PtC2N2H8Cl2 (P-1): calculated and measured properties

Volume: measured: 10.53 Å³/atom (294 K, diffraction) | calculated: r²SCAN+rVV10 9.99 Å³/atom